Calculations on Ca2Pd3Cd [R-3m] with GGA-PBEsol yield an electrical resistivity due to phonon scattering at 300 K along the least resistive direction of 7.34 uOhm cm, an electrical resistivity anisotropy ratio (max/min) of 1.72, an electron-phonon resistivity at 77 K in the Ziman approximation of 1.96 uOhm cm, a relative temperature coefficient of the electron-phonon resistivity, d(ln ρ)/dT, at 300 K of 0.349 % per K, a Drude scattering time τ at 300 K of 26.6 fs and a Drude plasma frequency ω_p from PBEsol of 4.26 eV. With GGA-PBEsol, we obtain for Mg2Rh [I4/mmm] an electrical resistivity due to phonon scattering at 300 K along the least resistive direction of 5.33 uOhm cm, an electrical resistivity anisotropy ratio (max/min) of 1.34, an electron-phonon resistivity at 77 K in the Ziman approximation of 1.01 uOhm cm, a relative temperature coefficient of the electron-phonon resistivity, d(ln ρ)/dT, at 300 K of 0.37 % per K, a Drude scattering time τ at 300 K of 25.9 fs and a Drude plasma frequency ω_p from PBEsol of 5.43 eV. With GGA-PBEsol, we obtain for Pt2CuIn [P4/mmm] an electrical resistivity due to phonon scattering at 300 K along the least resistive direction of 5.43 uOhm cm, an electrical resistivity anisotropy ratio (max/min) of 1.66, an electron-phonon resistivity at 77 K in the Ziman approximation of 1.46 uOhm cm, a relative temperature coefficient of the electron-phonon resistivity, d(ln ρ)/dT, at 300 K of 0.35 % per K, a Drude scattering time τ at 300 K of 26.3 fs and a Drude plasma frequency ω_p from PBEsol of 5.02 eV. Experiment gives CuS (P63/mmc) a plasma energy of 4.02 eV (nanostructure, Drude fit). Calculations on copper monosulfide (CuS) [Amm2] with GGA-PBEsol yield an electrical resistivity due to phonon scattering at 300 K along the least resistive direction of 16.95 uOhm cm, an electrical resistivity anisotropy ratio (max/min) of 8.74, an electron-phonon resistivity at 77 K in the Ziman approximation of 4.56 uOhm cm, a relative temperature coefficient of the electron-phonon resistivity, d(ln ρ)/dT, at 300 K of 0.36 % per K, a Drude scattering time τ at 300 K of 16.8 fs and a Drude plasma frequency ω_p from PBEsol of 3.41 eV. Calculations on Os2Al2Si [I4/mmm] with GGA-PBEsol yield an electrical resistivity due to phonon scattering at 300 K along the least resistive direction of 30.47 uOhm cm, an electrical resistivity anisotropy ratio (max/min) of 1.58, an electron-phonon resistivity at 77 K in the Ziman approximation of 8.25 uOhm cm, a relative temperature coefficient of the electron-phonon resistivity, d(ln ρ)/dT, at 300 K of 0.35 % per K, a Drude scattering time τ at 300 K of 27.3 fs and a Drude plasma frequency ω_p from PBEsol of 2.11 eV. With GGA-PBEsol, we obtain for NaNb2CS2 [P-3m1] an electrical resistivity due to phonon scattering at 300 K along the least resistive direction of 41.03 uOhm cm, an electrical resistivity anisotropy ratio (max/min) of 17.83, an electron-phonon resistivity at 77 K in the Ziman approximation of 9.32 uOhm cm, a relative temperature coefficient of the electron-phonon resistivity, d(ln ρ)/dT, at 300 K of 0.37 % per K, a Drude scattering time τ at 300 K of 5.3 fs and a Drude plasma frequency ω_p from PBEsol of 3.95 eV. Calculations on fcc scandium dihydride with GGA-PBEsol yield an electrical resistivity due to phonon scattering at 300 K along the least resistive direction of 11.08 uOhm cm, an electrical resistivity anisotropy ratio (max/min) of 1.00, an electron-phonon resistivity at 77 K in the Ziman approximation of 0.78 uOhm cm, a relative temperature coefficient of the electron-phonon resistivity, d(ln ρ)/dT, at 300 K of 0.46 % per K, a Drude scattering time τ at 300 K of 19.3 fs and a Drude plasma frequency ω_p from PBEsol of 4.79 eV. Calculations on BaMg2Si2 [I4/mmm] with GGA-PBEsol yield an electrical resistivity due to phonon scattering at 300 K along the least resistive direction of 42.63 uOhm cm, an electrical resistivity anisotropy ratio (max/min) of 1.05, an electron-phonon resistivity at 77 K in the Ziman approximation of 6.06 uOhm cm, a relative temperature coefficient of the electron-phonon resistivity, d(ln ρ)/dT, at 300 K of 0.37 % per K, a Drude scattering time τ at 300 K of 17.5 fs and a Drude plasma frequency ω_p from PBEsol of 2.52 eV. Calculations on Rb2Au2Cd [Immm] with GGA-PBEsol yield an electrical resistivity due to phonon scattering at 300 K along the least resistive direction of 10.21 uOhm cm, an electrical resistivity anisotropy ratio (max/min) of 4.61, an electron-phonon resistivity at 77 K in the Ziman approximation of 3.53 uOhm cm, a relative temperature coefficient of the electron-phonon resistivity, d(ln ρ)/dT, at 300 K of 0.34 % per K, a Drude scattering time τ at 300 K of 14.1 fs and a Drude plasma frequency ω_p from PBEsol of 4.78 eV. Calculations on KZn4SnAs2 [P-6m2] with GGA-PBEsol yield an electrical resistivity due to phonon scattering at 300 K along the least resistive direction of 33.36 uOhm cm, an electrical resistivity anisotropy ratio (max/min) of 217.25, an electron-phonon resistivity at 77 K in the Ziman approximation of 11.06 uOhm cm, a relative temperature coefficient of the electron-phonon resistivity, d(ln ρ)/dT, at 300 K of 0.34 % per K, a Drude scattering time τ at 300 K of 9.7 fs and a Drude plasma frequency ω_p from PBEsol of 3.18 eV. With GGA-PBEsol, we obtain for ullmannite-type PdSbS [P2_13] an electrical resistivity due to phonon scattering at 300 K along the least resistive direction of 53.55 uOhm cm, an electrical resistivity anisotropy ratio (max/min) of 1.00, an electron-phonon resistivity at 77 K in the Ziman approximation of 7.83 uOhm cm, a relative temperature coefficient of the electron-phonon resistivity, d(ln ρ)/dT, at 300 K of 0.37 % per K, a Drude scattering time τ at 300 K of 13.0 fs and a Drude plasma frequency ω_p from PBEsol of 2.65 eV. Calculations on Ta2Te [P4/nmm] with r²SCAN yield an electrical resistivity due to phonon scattering at 300 K along the least resistive direction of 182.55 uOhm cm. With GGA-PBEsol, we obtain for Zr2TaC3 [P-3m1] an electrical resistivity due to phonon scattering at 300 K along the least resistive direction of 16.76 uOhm cm, an electrical resistivity anisotropy ratio (max/min) of 1.16, an electron-phonon resistivity at 77 K in the Ziman approximation of 1.72 uOhm cm, a relative temperature coefficient of the electron-phonon resistivity, d(ln ρ)/dT, at 300 K of 0.47 % per K, a Drude scattering time τ at 300 K of 10.1 fs and a Drude plasma frequency ω_p from PBEsol of 5.13 eV. With GGA-PBEsol, we obtain for MoMn2B4 [Immm] an electrical resistivity due to phonon scattering at 300 K along the least resistive direction of 11.42 uOhm cm, a mean spin polarization of the phonon-limited electrical conductivity of 33 %, an absolute value of the average spin polarisation of the phonon-limited current of 33 % and a highest spin polarisation of the phonon-limited conductivity along any direction of 46 %. With GGA-PBEsol, we obtain for BaNiSn3 [I4mm] an electrical resistivity due to phonon scattering at 300 K along the least resistive direction of 17.36 uOhm cm, an electrical resistivity anisotropy ratio (max/min) of 1.44, an electron-phonon resistivity at 77 K in the Ziman approximation of 3.75 uOhm cm, a relative temperature coefficient of the electron-phonon resistivity, d(ln ρ)/dT, at 300 K of 0.35 % per K, a Drude scattering time τ at 300 K of 14.5 fs and a Drude plasma frequency ω_p from PBEsol of 4.18 eV. With GGA-PBEsol, we obtain for CdI2-type titanium ditelluride an electrical resistivity due to phonon scattering at 300 K along the least resistive direction of 35.70 uOhm cm, an electrical resistivity anisotropy ratio (max/min) of 1.87, an electron-phonon resistivity at 77 K in the Ziman approximation of 6.78 uOhm cm, a relative temperature coefficient of the electron-phonon resistivity, d(ln ρ)/dT, at 300 K of 0.36 % per K, a Drude scattering time τ at 300 K of 9.5 fs and a Drude plasma frequency ω_p from PBEsol of 3.49 eV.